Simulation summary

Within r2SCAN, Ag2FeF4 (space group P4122) is found to have a maximum local spin moment of 3.800 μ_B.
Within PBE+U, EuGaBi4 (space group Pnma) is found to have a maximum local spin moment of 6.760 μ_B.
Cr2AlF9 (space group Cmcm) was studied in PBE+U, where its maximum local spin moment equals 2.890 μ_B.
CdMnSeTe (space group Cm) ([100] axis strained uniaxially by +1.5%) was studied in PBEsol, where its maximum local spin moment equals 3.954 μ_B, its energy relative to the unstrained structure equals 0.696 meV per atom and its applied uniaxial stress (σ > 0 for tension) equals 0.525 GPa.
AgMn4O8 (space group R-3m) (+1.6% uniaxial strain along [11-20]) was studied in PBEsol, where its maximum local spin moment equals 2.622 μ_B, its energy relative to the unstrained structure equals 2.045 meV per atom and its applied uniaxial stress (σ > 0 for tension) equals 3.592 GPa.
Within PBE, W3Pd8Ni12Si6 (space group Fm-3m) is found to have a maximum local spin moment of 0.000 μ_B.
Measurements on unstrained CrBr3 (rhombohedral BiI3 type, R-3) find an ordered moment of 2.83 μB (for Cr, polarized neutron diffraction). Within rev-vdW-DF2, CrBr3 (space group R-3) ([1-100] axis strained by -1.5%, remaining dimensions unchanged) is found to have a maximum local spin moment of 2.899 μ_B, an energy relative to the unstrained structure of 1.259 meV per atom and an applied uniaxial stress (σ > 0 for tension) of -0.949 GPa.
Within PBE, MgCo7O8 (space group P3m1) ([0001] axis strained uniaxially by +1.5%) (remark: not the ground state) is found to have a maximum local spin moment of 2.552 μ_B, an energy relative to the unstrained structure of 1.149 meV per atom and an applied uniaxial stress (σ > 0 for tension) of 2.156 GPa.
Within PBEsol, Heusler Co2MnSb (space group Fm-3m) is found to have a maximum local spin moment of 3.410 μ_B, a Poisson's ratio ν_H in the Hill approximation of 0.315, an isotropic aggregate V_P of 5.465 km/s, an isotropic aggregate V_S of 2.843 km/s and a Debye temperature derived from elastic moduli of 402.4 K.
In the lab, MnTe (NiAs type, P63/mmc) shows an ordered moment of 5 μB (for Mn). MnTe (space group I-4m2) was studied in WC, where its maximum local spin moment equals 4.051 μ_B.
Within PBE+U, Cu3Fe3MoO8 (space group R-3m) is found to have a maximum local spin moment of 3.730 μ_B.
Within PBE+U, Rb2KNiO3 (space group P21/c) is found to have a maximum local spin moment of 1.990 μ_B.
Within vdW-DF, ZnNi3O4 (space group R-3m) (-2% biaxial strain in the (0001) plane) is found to have a maximum local spin moment of 1.320 μ_B.
Within PBE, YCo4P12 (space group Im-3) is found to have a maximum local spin moment of 0.000 μ_B.
Ni4TiGeO8 (space group F-43m) was studied in PBEsol, where its maximum local spin moment equals 1.516 μ_B.
Within PBE, Fe6As2P (space group Imm2) is found to have a maximum local spin moment of 2.560 μ_B.